First-principles data

[TPSS] Ag [Fm-3m], Ba substituting for Ag, 12.5% Ba (remark: doubtful: the average over energy may be far from the value at the Fermi level itself, and can even change the other way): density of states within about 0.4 eV of the Fermi energy = 0.318 states/eV per atom
[PET-OMat-S (machine-learned potential)] FeLa₂O₂S₂(010) surface [C2/m], 5.8 Å thin film: E_surf = 0.9 J/m²
[DFT-PBEsol] perovskite magnesium metagermanate(100) surface [Pnma], 5.1 Å thin film: EA = 4.0 eV
[DFT (r2SCAN)] silicon-I(001) surface, 4.1 Å slab, dangling bonds saturated with H: VBM depth below vacuum = 5.9 eV
[PET-OMAD-S (machine-learned potential)] Ge₂NbSi₂W(010) surface [Cm], 6.6 Å thin film: E_surf = 2.3 J/m²
[HSE03] ordered W₀.₅Mo₀.₅STe [P6̄m2]: calculated E_LUMO − E_HOMO = 0.000 eV
[PET-OMAD-S (machine-learned potential)] chalcopyrite magnesium silicon nitride(110) surface, 4.9 Å thin film: E_surf = 2.2 J/m²
[rVV10] LaRhSi₃(100) surface [I4mm], 12.7 Å thin film: vacuum work function = 4.0 eV
[DFT-PBE] Ta3AlSi2C5 [Cm]: density of states within about 0.4 eV of the Fermi energy = 0.175 states/eV per atom
[DFT-PBE] ordered In₁.₅Ga₀.₅O₃ [R3], Zn substitutional on In (Zn_In) (site 3 of 3), 1 out of 12: net spin magnetisation per cell = 0.999 Bohr magnetons, maximum site-projected spin moment = 0.100 Bohr magnetons
[DFT-PBE] ordered In₀.₅Al₀.₅N [R3̄m], O substitutional on N (O_N), 1 out of 14: a = 3.112 Å, length of lattice vector c = 15.59 Å, ⟨d⟩ from the doped site to its 6 NNs = 2.276 Å, volume change per atom = 1.663 %
[EAM (force field)] AlCu(112̄0) surface [R3̄m], 4.1 Å thin film: E_surf = 1.5 J/m²
[HSE03] ordered Ge₀.₇₅Si₀.₂₅ [P1̄], neutral interstitial H atom (Hᵢ), periodic cell with 32 atoms: calculated largest energy gap near the Fermi level = 0.707 eV, calculated E_LUMO − E_HOMO = 0.000 eV
[DFT-PBEsol] STO (SrTiO₃) [R3m], neutral Sr vacancy defect (v_Sr), periodic cell with 35 atoms: average outward displacement of the defect's nearest neighbors = 0.079 Å, largest displacement magnitude among host-lattice atoms = 0.100 Å
[DFT-PBEsol] MoGeSi [I4mm], (110) surface, 6.9 Å film: density of states within about 0.2 eV of the Fermi energy = 0.732 states/eV per atom
[AM05] B₂CHgSi [Pmn2₁] (remark: doubtful: it includes the strain energy of another functional's geometry): E_form = 0.4 eV/atom
[DFT (r2SCAN)] wolframite indium tantalate: volume per atom = 12 Å3/atom [expt.: volume = 11.98 Å³/atom (diffraction)]
[DFT-PBE] yttrium niobate (YNbO₄) [P2/c]: electron effective mass = 1.98 m₀
[DFT (LDA)] sodium telluride (Na₂Te) [Fm3̄m], (111) surface plane, 8.2 Å thin film: E_surf = 0.2 J/m²
[DFT (LDA)] Ge₄ScV(110) surface [F222], 6.5 Å thin film: vacuum work function = 4.2 eV
[GLLB-SC] Sn3GeSi8 [C2]: electron effective mass = 0.28 m₀
[r2SCAN+D3(BJ)] In2GaSe3 [P1]: volume per atom = 28 Å3/atom
[DFT-PBE] Al₃As₂P [Cc], neutral As vacancy defect (v_As) (site 1 of 2), periodic cell with 36 atoms (remark: doubtful: the moment doesn't fit the electron count, so bands are partly filled on this k-mesh): net spin magnetisation per cell = 0.549 Bohr magnetons, maximum site-projected spin moment = 0.041 Bohr magnetons
[DFT-PBE] CsCl-type cesium hydride(110) surface, 16.3 Å thin film: E_surf = 0.2 J/m²
[PBEsol+D3(BJ)] Al₂InP₃ [P3m1]: calculated min. direct gap = 1.835 eV
[DFT (r2SCAN)] B₄Ta₃ [Immm], neutral B vacancy defect (v_B) (3-fold site), periodic cell with 35 atoms: density of states within about 0.4 eV of the Fermi energy = 0.225 states/eV per atom
[SCAN] Br₂ClCsSc [P4/mmm] (remark: doubtful: the cell and its end members may not have kept one structure): energy relative to the composition-weighted average of CsScBr₃ and CsScCl₃ in their Pm3̄m forms = 4.701 meV per atom
[DFT (r2SCAN)] BrKO₃(112̄0) surface [R3m], 14.8 Å thin film: E_surf = 0.2 J/m²
[vdW-DF-cx] Mg3P2 [P-3m1], (11-20) surface, 8.3 Å film (remark: doubtful: it includes the strain energy of another functional's geometry): E_surf = 1.1 J/m²
[PET-OMat-S (machine-learned potential)] ordered In₀.₂₅Ga₀.₅Al₀.₂₅Sb [Pmm2], neutral Al self-interstitial (Alᵢ), -2.25% biaxial strain in the (100) plane ({100} in the parent tetragonal cell), 32-atom supercell, referenced to the pure elements: formation energy E_f = 1.8 eV
[DFT-PBE] Cu2TlSe2 [I4/mmm], (100) surface, 3.8 Å film: density of states within about 0.2 eV of the Fermi energy = 0.321 states/eV per atom
[rSCAN] rutile titanium dioxide(100) surface, 6.9 Å thin film (remark: doubtful: it includes the strain energy of another functional's geometry): E_surf = 1.1 J/m² [expt.: TiO2 (rutile, P42/mnm): mean surface energy = 2.2 J/m² (anhydrous surface)]